Simulation summary

- Ga₂Fe₆B (Fm3̄m, #225), double counting: fixed, bands: pbesol, kelvin: 600: PBEsol+DMFT at 600 K with a fixed double counting, paramagnetic paramagnet's gap by DMFT 0.0 eV, mass enhancement by DMFT 3.29, electronic heat capacity coefficient γ by DMFT, per formula unit 233.6 mJ/(mol K²), paramagnet's largest lasting local moment along one axis by DMFT 1.40 μB, largest instantaneous local moment along one axis by DMFT 2.16 μB
- Sn₂NiLa₃ (Pnma, #62): PBEsol+DMFT at 600 K with a fixed double counting, paramagnetic paramagnet's gap by DMFT 0.0 eV, mass enhancement by DMFT 1.05, electronic heat capacity coefficient γ by DMFT, per formula unit 18.4 mJ/(mol K²), largest instantaneous local moment along one axis by DMFT 1.01 μB, paramagnet's largest lasting local moment along one axis by DMFT 0.06 μB
- CaNiC2 (Amm2), double counting: fixed, bands: pbesol, kelvin: 600: PBEsol+DMFT at 600 K with a fixed double counting, paramagnetic paramagnet's gap by DMFT 0.0 eV, mass enhancement by DMFT 1.16, electronic heat capacity coefficient γ by DMFT, per formula unit 1.3 mJ/(mol K²), lasting local moment by DMFT 0.02 μB, instantaneous local moment by DMFT 1.006 μB
- GaV₅C₂ (Immm, #71): r2SCAN+DMFT at 600 K with a fixed double counting, paramagnetic paramagnet's gap by DMFT 0.0 eV, mass enhancement by DMFT 1.21, electronic heat capacity coefficient γ by DMFT, per formula unit 8.0 mJ/(mol K²), largest instantaneous local moment along one axis by DMFT 1.77 μB, paramagnet's largest lasting local moment along one axis by DMFT 0.09 μB
- CoLaSb₃ (Pbcm, #57): r2SCAN+DMFT at 600 K with a fixed double counting, paramagnetic paramagnet's gap by DMFT 0.0 eV, mass enhancement by DMFT 1.26, electronic heat capacity coefficient γ by DMFT, per formula unit 6.5 mJ/(mol K²), largest instantaneous local moment along one axis by DMFT 1.36 μB, paramagnet's largest lasting local moment along one axis by DMFT 0.18 μB
- Fe₅Si (P3̄m1, #164): PBEsol+DMFT at 600 K with a fixed double counting, paramagnetic paramagnet's gap by DMFT 0.0 eV, largest instantaneous local moment along one axis by DMFT 2.60 μB, paramagnet's largest lasting local moment along one axis by DMFT 2.30 μB
- Cr₂BaAs₂ (I4/mmm, #139): r2SCAN+DMFT at 600 K with a fixed double counting, paramagnetic paramagnet's gap by DMFT 0.0 eV, instantaneous local moment by DMFT 3.665 μB; vs measured: band gap 0 eV (a metal, no gap)
- Al₂CoY (Cmcm, #63): PBEsol+DMFT at 600 K with a fixed double counting, paramagnetic paramagnet's gap by DMFT 0.0 eV, mass enhancement by DMFT 1.14, electronic heat capacity coefficient γ by DMFT, per formula unit 9.1 mJ/(mol K²), largest instantaneous local moment along one axis by DMFT 1.37 μB, paramagnet's largest lasting local moment along one axis by DMFT 0.10 μB
- SnTiSb (Fddd, #70): PBEsol+DMFT at 600 K with a fixed double counting, paramagnetic paramagnet's gap by DMFT 0.0 eV, mass enhancement by DMFT 1.20, electronic heat capacity coefficient γ by DMFT, per formula unit 5.3 mJ/(mol K²), largest instantaneous local moment along one axis by DMFT 1.66 μB, paramagnet's largest lasting local moment along one axis by DMFT 0.20 μB
- NiCaBN (P4/nmm, #129), double counting: fixed, bands: r2scan, kelvin: 600: r2SCAN+DMFT at 600 K with a fixed double counting, paramagnetic paramagnet's gap by DMFT 0.0 eV, mass enhancement by DMFT 1.06, electronic heat capacity coefficient γ by DMFT, per formula unit 1.1 mJ/(mol K²), paramagnet's largest lasting local moment along one axis by DMFT 0.00 μB, largest instantaneous local moment along one axis by DMFT 0.981 μB
- Ni₃Fe₇ (P4/mmm, #123), double counting: fixed, bands: pbesol, kelvin: 600: PBEsol+DMFT at 600 K with a fixed double counting, paramagnetic paramagnet's gap by DMFT 0.0 eV, lasting local moment by DMFT 2.16 μB, instantaneous local moment by DMFT 2.546 μB
- AlCoSi (Pnma, #62): PBEsol+DMFT at 600 K with a fixed double counting, paramagnetic paramagnet's gap by DMFT 0.0 eV, mass enhancement by DMFT 1.19, electronic heat capacity coefficient γ by DMFT, per formula unit 4.9 mJ/(mol K²), largest instantaneous local moment along one axis by DMFT 1.30 μB, paramagnet's largest lasting local moment along one axis by DMFT 0.07 μB